Q: What does HSE06 give for CsScTe2 [C2/c]?
A: The average electron effective mass is 1.45 m_e.

Q: What does PBEsol give for intermetallic ZrZn2 [P-62m]?
A: The volume per atom is 16 Å^3/atom.
In the lab, ZrZn2 (Fd-3m) shows a volume of 16.86 Å³/atom (diffraction).